compound	space group	system	theory	remark	result	experimental value
wurtzite SZn(11-20) surface	P63mc	7.7 Å film	PBE	-	E_vac − E_VBM 6.2 eV	SZn (phase not stated): ionisation energy 7.5 eV (photothreshold)
HfN2Ta	P-6m2	neutral V_{N}, 36-atom cell	PBEsol	-	mean density of states in a window of roughly ±0.4 eV centred on EF 0.354 states/eV per atom	-
CuNi3	C2/m	-	PBEsol	-	a-axis length 4.262 Å; unit-cell edge length b 2.459 Å; c-axis lattice parameter 8.191 Å; mass density 9.411 g/cm³; ⟨dNN⟩ 2.444 Å; mean nearest-neighbour (NN) distance of nickel for a coordination number of 12 2.459 Å	-
In2AlGaO6	Cm	-	PBE	-	V/N 13 Å³ per atom	-
AgNO2	Imm2	2D form, 3 layers	PBE0@PBE	-	theoretical VBM–CBM gap 3.0 eV	-
HfPtGe2	Pmn21	-	PET-MAD-S 1.6 (machine-learned potential)	-	minimum optical phonon frequency ω_min at the Γ point (imaginary modes negative) 51.65 cm-1	-
C54-Si2Ti(0 1 0) surface	-	4.1 Å film	PBEsol	-	mean density of states in a window of roughly ±0.2 eV centred on EF 0.731 states/eV per atom	-
molybdenite (MoS2)	P63/mmc	under +1% of biaxial strain in the (0001) plane	PBEsol	-	theoretical largest Eg near the Fermi energy 0.700 eV; theoretical HOMO-LUMO energy gap ΔEHL 0.700 eV	-
MoSSe	P3m1	neutral V_{Se} (site 4 of 4), 36-atom cell, from the pure elements	PBE+rVV10L	doubtful: it includes the strain energy of another functional's geometry	formation energy E_f 2.4 eV	-
Rb2NaScF6	Fm-3m	-	r2SCAN	doubtful: it includes the strain energy of another functional's geometry	ΔEf -3.6 eV atom⁻¹	-
ClIn(1 0 0) surface	Cmcm	4.3 Å film	PBEsol	-	E_vac − E_VBM 5.5 eV	-
RuCuAl4	P4/mmm	-	vdW-DF	-	mean density of states in a window of roughly ±0.4 eV centred on EF 0.371 states/eV per atom	-
AgIn(11-20) surface	P-6m2	9.5 Å film	LDA	-	theoretical VBM–CBM gap 0.0 eV	-
Al6In3Zn	P1	-	PBE	doubtful	mean density of states in a window of roughly ±0.4 eV centred on EF 0.404 states/eV per atom	-
rhombohedral Al4C3	-	-	LDA	-	V/N 11 Å³ per atom	volume 11.42 Å³/atom (diffraction)
ordered W0.5Mo0.5O3	Pmc21	-	LAK	doubtful: it includes the strain energy of another functional's geometry	ΔEf -2.3 eV atom⁻¹	-
hexagonal B2V	-	C_{B}, 1 in 16	PBEsol	-	a-axis length 2.964 Å; c-axis lattice parameter 3.004 Å; average distance from the impurity site to the 3 nearest atoms 1.670 Å; ΔV_atom/V_atom -0.588 %	-
B2 NiAl	Pm-3m	(110) surface, 6.1 Å film	PBE	-	γ_surf 1.6 J/m2	-
ordered In0.4Ga0.6P(1 0 0) surface	Imm2	4.0 Å film	PBE0@PBE	-	theoretical minimum vertical band gap 3.201 eV	In0.4Ga0.6P (alloy, F-43m): band gap 1.85 eV (approximate, 30-35 nm film made by In ion implantation into GaP(111) and annealing)
CoMnO6Sn2	R3	-	PBE	not the ground state; doubtful: the average over energy may be far from the value at the Fermi level itself, and can even change the other way	mean density of states in a window of roughly ±0.4 eV centred on EF 0.265 states/eV per atom; electron spin polarization in an energy window around EF -8.10 %	-
CaCu5	P6/mmm	neutral Cu_{Ca}, 36-atom cell, Cu-rich	PBEsol	-	formation energy E_f 1.2 eV	-
CNTi2	P4/mmm	-	MACE-MPA-0 (machine-learned potential)	-	ΔEf -1.4 eV atom⁻¹	-
Al2GaIn3N6	P31m	-	PBE+D3(BJ)	-	hole effective mass (harmonic mean over directions) 0.359 mₑ	-
ordered Ga0.5Al0.5N	-	film with its surfaces parallel to the (11-20) planes, about 8 Å thick, with In for the outermost Ga	r2SCAN	-	conduction band minimum below the vacuum level 3.7 eV	-
ordered Ge0.5Si0.5O2	C2221	-	PBEsol	-	a-axis length 7.076 Å; unit-cell edge length b 7.080 Å; c-axis lattice parameter 7.014 Å; mass density 3.114 g/cm³; ⟨dNN⟩ 1.649 Å; mean nearest-neighbour (NN) distance of germanium for a coordination number of 4 1.742 Å	-
AlCu	C2/m	-	PBE	-	mean density of states in a window of roughly ±0.2 eV centred on EF 0.332 states/eV per atom	-
AlBN2(11-20) surface	P3m1	7.1 Å film	PET-OMat-S (machine-learned potential)	-	γ_surf 1.0 J/m2	-
HfIrSi2	Pmn21	(100) surface, 8.1 Å film	PBE	-	mean density of states in a window of roughly ±0.2 eV centred on EF 0.435 states/eV per atom	-
LaLuO6Y2	P3m1	-	PBEsol	-	theoretical minimum vertical band gap 4.113 eV	-
4H-S2Sn	P63mc	-	PBEsol+D3	-	theoretical VBM–CBM gap 0.9 eV	band gap 2.22 eV (4-layer polytype, optical absorption)
hexagonal diamond Si(11-20) surface	P63/mmc	7.6 Å film, hydrogen-capped	LDA	-	E_vac − E_VBM 5.0 eV	-
ordered GeSe0.5Te0.5	Pmc21	2D form, 2 layers	HSE06@PBE	doubtful: the cells may differ in a second way, such as a distortion that only some of them made, so their differences needn't come from the stated change	theoretical minimum vertical band gap 0.877 eV	-